{"formula": "La5Zn2Te", "sg": "I4/mcm", "case": "neutral Te interstitial, 32-atom cell, from the pure elements", "xc": "r²SCAN", "remark": "doubtful", "energy of formation [eV]": -1.69}
{"formula": "Mg₃Zn₂Sn", "sg": "P4/mmm", "case": "(1 1 0) surface plane, 4.7 Å thick film", "xc": "r²SCAN", "work function φ [eV]": 3.79}
{"formula": "TaW₂Mo", "sg": "P4mm", "case": "(1 1 0) surface plane, 4.5 Å thick film", "xc": "r2SCAN+D3(BJ)-ATM", "DOS near EF (about ±0.2 eV) [states/eV per atom]": 1.148}
{"formula": "CaCuBN", "sg": "P4/nmm", "case": "calcium-site lead (Pb_Ca), 1 of 8 replaced", "xc": "r²SCAN", "lattice parameter along the a axis [Å]": 3.547, "c-axis length [Å]": 7.975, "average nearest-neighbor distance at the 5-coordinate dopant site [Å]": 2.657, "change in average atomic volume [%]": 2.803}
{"formula": "PdNiGe", "sg": "P4/nmm", "case": "nickel-site gallium (Ga_Ni), 1 of 8 replaced", "xc": "r²SCAN", "DOS near EF (about ±0.4 eV) [states/eV per atom]": 0.407}
{"formula": "YTiIr₂Al", "sg": "I4̄m2", "case": "(1 0 0) surface plane, 4.0 Å thick film", "xc": "GGA-PBEsol", "remark": "doubtful", "DOS near EF (about ±0.2 eV) [states/eV per atom]": 0.755}
{"formula": "silicon phosphide (SiP)", "sg": "R3̄m", "xc": "HSE06+D3", "cell volume per atom [Å^3/atom]": 20.5, "measured": "SiP (Cmc21): volume 20.64 Å³/atom (293 K, diffraction)"}
{"formula": "SnSeTe", "sg": "Pnma", "case": "(010) surface, 8.0 Å film", "xc": "GGA-PBEsol", "γ_surf [J m⁻²]": 0.26}
{"formula": "calcium metagermanate perovskite", "sg": "Pnma", "case": "germanium-site zinc (Zn_Ge), 1 of 8 replaced", "xc": "HSE", "calculated maximum bandgap in the neighbourhood of the Fermi energy [eV]": 3.361, "calculated occupied-unoccupied gap [eV]": 0.440, "M_tot per cell [Bohr magnetons]": 2, "largest on-site spin moment [Bohr magnetons]": 0.229}
{"formula": "ZrRuAu₂", "sg": "P4/mmm", "case": "neutral vacancy on the zirconium sublattice (V_Zr), 32-atom cell, μi = μi(pure element)", "xc": "PET-MAD-S 1.6 (machine-learned potential)", "energy of formation [eV]": 3.63}
{"formula": "La4Ti3O12", "sg": "R-3", "xc": "vdW-DF-cx", "calculated maximum bandgap in the neighbourhood of the Fermi energy [eV]": 3.046, "calculated occupied-unoccupied gap [eV]": 3.046, "measured": "band gap 3.9 eV (powder, diffuse reflectance)"}
{"formula": "TiTa2Nb3C3", "sg": "R3", "case": "neutral N interstitial, 36-atom cell, from the pure elements", "xc": "PET-MAD-S 1.6 (machine-learned potential)", "energy of formation [eV]": -2.56}
{"formula": "MgScRh₄", "sg": "F4̄3m", "xc": "GGA-PBEsol", "lattice parameter along the a axis [Å]": 7.229}
{"formula": "La₆PdIn₂", "sg": "P6̄2m", "xc": "r2SCAN+SOC", "DOS near EF (about ±0.4 eV) [states/eV per atom]": 1.252}
{"formula": "PuRh3", "sg": "Pm-3m", "case": "Ni substituting for Rh, 1 in 24", "xc": "r²SCAN", "DOS near EF (about ±0.4 eV) [states/eV per atom]": 1.033, "electron spin polarization in an energy window around EF [%]": 19.44, "M_tot per cell [Bohr magnetons]": 27.91, "largest on-site spin moment [Bohr magnetons]": 4.025}
{"formula": "lithium borocarbide (LiBC)", "sg": "P6₃/mmc", "case": "(112̄0) surface plane, 8.2 Å thick film", "xc": "vdW-DF-cx", "calculated smallest valence-to-conduction band gap at the same k-point [eV]": 1.252}
{"formula": "Ti₈C₃P₂N₃", "sg": "P3̄m1", "case": "phosphorus-site sulfur (S_P), 16.7% S substitution", "xc": "GGA-PBEsol", "DOS near EF (about ±0.4 eV) [states/eV per atom]": 0.316}
{"formula": "CoPt4Ni", "sg": "P4/mmm", "case": "(110) surface, 7.7 Å film", "xc": "AM05", "calculated electronic band gap [eV]": 0.00}
{"formula": "Zr5Ni2", "sg": "C2/c", "case": "(100) surface, 7.6 Å film", "xc": "r2SCAN+rVV10", "γ_surf [J m⁻²]": 2.09}
{"formula": "Ir₄Rh₃", "sg": "Fmmm", "xc": "PET-OMat-S (machine-learned potential)", "cell volume per atom [Å^3/atom]": 14.3}
{"formula": "MgZrPtAg", "sg": "F4̄3m", "case": "(1 1 0) surface plane, 9.3 Å thick film", "xc": "r²SCAN", "DOS near EF (about ±0.2 eV) [states/eV per atom]": 0.610}
{"formula": "TiTaAlN", "sg": "P6̄m2", "xc": "HSE12s+SOC", "DOS near EF (about ±0.2 eV) [states/eV per atom]": 0.315}
{"formula": "mercury selenide (HgSe)", "sg": "Pmn2₁", "case": "(1 0 0) surface plane, 7.9 Å thick film", "xc": "DFT-LDA", "remark": "doubtful: a label or description may not fit the structure that was computed", "electron affinity (EA) [eV]": 4.89}
{"formula": "SrZrPdTe₃", "sg": "P2₁/m", "case": "(0 1 0) surface plane, 8.2 Å thick film", "xc": "BEEF-vdW", "remark": "doubtful: it includes the strain energy of another functional's geometry", "γ_surf [J m⁻²]": 0.56}